Simulation summary

We ran SCAN on wurtzite BeO (under biaxial strain of -0.75% in the (112̄0) plane) and found that its V/N is 7 A^3/atom. As measured, unstrained BeO (P63mc) has a volume of 6.90 Å³/atom (diffraction).